First-principles data

formula, space group, case, experiment, functional, remark, atomic volume [A^3/atom]
SrGaSnH, P3m1, -, volume 22.59 Å³/atom (diffraction), LAK, -, 23.5
2H-tin disulfide, -, -, -, SevenNet-l3i5+D3(BJ) (machine-learned potential), -, 22.6
Ti₂NbCN₂, "I4mm, no. 107", -, -, PBEsol, -, 9.9
zinc-blende SiGe, -, -, -, PBEsol, -, 21.2
Ti₂CuAg, "P4/mmm, no. 123", -, -, PBEsol, -, 15.0
Be (beryllium), "P6₃/mmc, no. 194", -2.4% axial strain in the [0001] direction, unstrained Be (P63/mmc): volume 8.11 Å³/atom (diffraction), r²SCAN, -, 7.7
AlBAs₂, "P-4m2, no. 115", at 4 GPa, -, PET-OMat-S (machine-learned potential), -, 17.8
Cs₂RbBiCl₆, "Fm-3m, no. 225", -, -, PET-OMat-S+D3(BJ) (machine-learned potential), -, 38.4
Hf₂Pd, "I4/mmm, no. 139", -, volume 19.48 Å³/atom (diffraction), PBE, -, 19.6
hcp Li, P63/mmc, -, "volume 21.34 Å³/atom (78 K, diffraction)", r²SCAN, -, 21.0
BaPb3Se4, Pm-3m, -, -, PBE, -, 31.9
B3 aluminum antimonide, -, -, volume 28.86 Å³/atom (diffraction), SCAN, -, 29.4
Hf₂ZrC₃, "P-3m1, no. 164", -, -, optB88-vdW, -, 12.7
L11 PtCu, R-3m, at 15 GPa, -, PBE, -, 13.1
Ga₂NAs, "P-4m2, no. 115", -, -, PBEsol, -, 16.4
Mg₃Sb₂ (magnesium antimonide), "C2/m, no. 12", -, Mg3Sb2 (P-3m1): volume 26.18 Å³/atom (diffraction), PET-OMAD-S (machine-learned potential), -, 25.7
LaCuSi, "P6₃/mmc, no. 194", -, volume 21.41 Å³/atom (diffraction), PET-OMAD-S (machine-learned potential), doubtful: it relaxed to a cell whose proportions differ from the given one's by over 8%, 20.4
fcc palladium, -, at 4 GPa, Pd (Fm-3m) at ambient pressure: volume 14.75 Å³/atom (diffraction), PET-OMAD-S (machine-learned potential), -, 14.3
hcp silver, -, -, volume 17.81 Å³/atom (diffraction), SCC-DFTB (tight binding), -, 19.3
alpha-gallium, -, -, volume 19.59 Å³/atom (diffraction), PET-OMAD-S (machine-learned potential), -, 19.1
zinc-blende ZnS, "F-43m, no. 216", -, volume 20.51 Å³/atom (diffraction), PBEsol, -, 19.1
TaMo2N3, P-62m, -, -, AM05, -, 10.1
hexagonal lanthanum oxide, -, at 4 GPa, La2O3 (Ia-3) at ambient pressure: volume 18.62 Å³/atom (diffraction), vdW-DF-cx, -, 15.7
Ru₄TiAl₃, "Im-3m, no. 229", -, -, PBEsol, -, 13.4